Pt₃PdCoNiSi₆ [Pm, no. 6] by DFT (r2SCAN) -> volume per atom 13.4 Å³ per atom
CuPt-ordered Al₀.₅Ga₀.₅As by hybrid DFT (HSE06) -> volume per atom 22.9 Å³ per atom
LaCoNi [Imma, no. 74] by DFT (PBEsol) -> volume per atom 18.2 Å³ per atom
cubic antiperovskite Ca3GeO [Pm-3m] by DFT (r2SCAN) -> volume per atom 21.0 Å³ per atom; vs expt.: volume 21.14 Å³/atom (diffraction)
β-divanadium nitride [P3̄1m, no. 162] by DFT (PBEsol) -> volume per atom 10.2 Å³ per atom
ordered RbSr₀.₅Ca₀.₅As₀.₅P₀.₅ [Pmm2, no. 25], periodic 1/1 multilayer by SCAN -> volume per atom 36.0 Å³ per atom
Ta₆WIr₅ [Cmmm, no. 65] by SevenNet-0 (machine-learned potential) -> volume per atom 16.4 Å³ per atom
Cs₂BiSbTe₄ [Pm, no. 6], periodic 1/1 multilayer by DFT (r2SCAN) -> volume per atom 40.7 Å³ per atom
PtGeO [Pca2₁, no. 29] by hybrid DFT (HSE06) -> volume per atom 13.8 Å³ per atom
chalcopyrite magnesium silicon diphosphide by r2SCAN+D4 -> volume per atom 20.6 Å³ per atom; vs expt.: volume 20.65 Å³/atom (diffraction)
Zr₂TaSb [P4/mmm, no. 123] by PET-MAD-S 1.6 (machine-learned potential) -> volume per atom 21.2 Å³ per atom
Pt₁₀CdIn [Cmmm, no. 65], periodic 2/2 multilayer by SevenNet-0 (machine-learned potential) -> volume per atom 16.4 Å³ per atom
Ta₂WAl [P4/mmm, no. 123] by MS-B86bl -> volume per atom 16.7 Å³ per atom
Cd2ScN [R-3m] by DFT (r2SCAN) -> volume per atom 18.5 Å³ per atom
BSi₂As [I4̄2d, no. 122] by PET-MAD-S 1.6 (machine-learned potential) -> volume per atom 16.2 Å³ per atom
Pt₅Ru [Cmmm, no. 65] by GAM -> volume per atom 15.4 Å³ per atom
ordered Sr₀.₅Ca₀.₅GeO₃ [Pmma, no. 51], periodic 2/2 multilayer by DFT (r2SCAN) -> volume per atom 10.7 Å³ per atom
YLuLa6O2 [Pmma], 2 + 2 superlattice by hybrid DFT (HSE06) -> volume per atom 27.9 Å³ per atom
V₃Mo₃Si₂ [R3̄, no. 148], periodic 2/2 multilayer by PET-OMAD-S (machine-learned potential) -> volume per atom 13.4 Å³ per atom
MnFeIr4Co2 [Pmmm], 1 + 1 superlattice by r2SCAN+rVV10 (remark: doubtful) -> volume per atom 12.7 Å³ per atom
AgCu₂I₂Br₂ [P4̄2m, no. 111], periodic 2/2 multilayer by PET-MAD-S 1.6 (machine-learned potential) -> volume per atom 29.6 Å³ per atom
WV2Re2Al [Imm2], 1 + 1 superlattice by r2SCAN+SOC -> volume per atom 14.8 Å³ per atom
GaBiAl₂O₆ [R3, no. 146], periodic 1/1 multilayer by MACE-MPA-0 (machine-learned potential) -> volume per atom 10.5 Å³ per atom
ordered SrSe₀.₂₅S₀.₂₅Te₀.₅ [Pmm2, no. 25] by DFT (PBEsol) -> volume per atom 32.1 Å³ per atom
SrNiRuSiGe [Imm2, no. 44], periodic 1/1 multilayer by DFT (r2SCAN) -> volume per atom 18.1 Å³ per atom
YGaGe [P2/c, no. 13], periodic 2/2 multilayer by DFT (PBEsol) -> volume per atom 21.3 Å³ per atom
FrZnAs [P6̄m2, no. 187] by r2SCAN-L -> volume per atom 31.7 Å³ per atom
BaSrAu₃Al₄As [Pmm2, no. 25], periodic 1/1 multilayer by PET-OMat-S (machine-learned potential) -> volume per atom 22.4 Å³ per atom
ZnPd₃Cu₂ [P3̄m1, no. 164] by DFT (PBEsol) -> volume per atom 13.2 Å³ per atom
Hf₆GeBi₂ [P6̄, no. 174] by DFT (PBEsol) -> volume per atom 21.6 Å³ per atom
wurtzite-derived Mg₂PN₃ by DFT (r2SCAN) -> volume per atom 10.7 Å³ per atom; vs expt.: volume 10.87 Å³/atom (diffraction)
titanium disulphide [R3̄m, no. 166] by r2SCAN+rVV10 -> volume per atom 19.5 Å³ per atom; vs expt.: TiS2 (C2/m): volume 39.12 Å³/atom (diffraction)